First-principles data

Task: estimate the r2SCAN meta-GGA result for orthorhombic ordered In<sub>0.5</sub>Al<sub>0.5</sub>N (Pmn2<sub>1</sub>) (under uniaxial strain of +1.6% in the [010] direction, other dimensions fixed).
Answer: elastic strain energy 3.093 meV per atom and uniaxial stress σ (positive in tension) 5.099 GPa

Q: What does DFT (PBEsol) give for NiCuAl2 (P3m1)?
A: The c<sub>13</sub> is 84.73 GPa, the c<sub>33</sub> is 251.0 GPa, the c<sub>44</sub> is 49.61 GPa, the isotropically averaged Drude plasma energy is 6.124 eV, the Drude ħω_p (ab-plane component) is 5.775 eV and the Drude plasma energy ħω_p along the c axis is 6.769 eV.

Q: What does MS-B86bl give for hexagonal V<sub>2</sub>CGe (P6<sub>3</sub>/mmc) (at 3 GPa)?
A: The volume per atom is 12 Å³ per atom.

Task: estimate the vdW-DF-cx result for MgScIrNi (F-43m).
Answer: min. optical phonon freq. at Γ (imag. as negative) 142.8 cm^-1

Q: What does DFT (PBEsol) give for tetragonal Co<sub>2</sub>NbSi<sub>2</sub> (I4/mmm) (constrained to the Co<sub>2</sub>HfSi<sub>2</sub> lattice)?
A: The density of states within about 0.2 eV of the Fermi energy is 0.663 states/eV per atom.

Q: What does HSE06 hybrid DFT give for monoclinic In<sub>2</sub>AlGaP<sub>2</sub>Sb<sub>2</sub> (Cm) (-0.8% isotropic strain within the (010) plane)?
A: The first-shell Sb bond distance (max.) is 2.815 angstrom and the strain perpendicular to the (010) plane is 0.498 %.

Q: What does DFT-LDA give for monoclinic CaOF (C2/m)?
A: The theoretical band gap is 3.4 eV.

Q: What does MACE-MPA-0 (machine-learned potential) give for PbB2GeO6 (R-3)?
A: The volume per atom is 11 Å³ per atom.

Q: What does DFT (PBEsol) give for tetragonal MnCuN (P4/nmm) (at 12 GPa)?
A: The net magnetization is 0.9 μ_B/atom.

Q: What does PET-OMAD-S (machine-learned potential) give for Hf3VPt4 (I4mm)?
A: The elastic-constant Debye temperature T<sub>D</sub> is 260.3 K.

Experiment gives BaSnO3 (Pm-3m) a refractive index of 2.07 (single crystal, at 800 nm, melt-grown, ellipsometry). Experiment gives BaSnO3 (cubic perovskite, Pm-3m) an electronic permittivity of 4.3 (single crystal, 300 K, spectroscopic ellipsometry).
Task: estimate the DFT (PBEsol) result for orthorhombic barium metastannate (Pnma).
Answer: mean high-frequency relative permittivity 3.779 and directionally averaged long-wavelength refractive index 1.944

Q: What does MS2 give for tetragonal Ca<sub>3</sub>PdAg<sub>2</sub> (P4/mmm)?
A: The formation energy from the elements is -0.3 eV per atom.